Simulation summary

compound	symmetry	system	theory	result	measured
orthorhombic Li₂BaSnTe₂Se₂	No. 42	using the Li₂SrSnTe₂Se₂ cell parameters	TM	calculated E_gap 1.23 eV	-
HfO2	P42/nmc	at 2.5 GPa	LDA	atomic volume 10.5 Å3/atom	HfO2 (P21/c) at ambient pressure: volume = 11.53 Å³/atom (diffraction)
rhombohedral Hf₂RuAl₃	No. 166	-	PBEsol	elastic constant C33 290.1 GPa; elastic constant C44 97.69 GPa; intraband plasma frequency ω_p (isotropic average) 3.732 eV; ħω_p,ab 3.456 eV; free-carrier plasma energy in the c direction 4.231 eV; orientation-averaged ρλ product 12.34 10⁻¹⁶ Ω m²	-
tetragonal ScAl₄As₅	No. 82	-	HSE06	atomic volume 24.0 Å3/atom	-